Simulation summary

TM gives γ-MgH2 (-1.6% strain applied along the [010] axis) an average volume per atom of 9.5 Å^3/atom. Measurements on unstrained MgH2 (P42/mnm) find a volume of 10.27 Å³/atom (diffraction).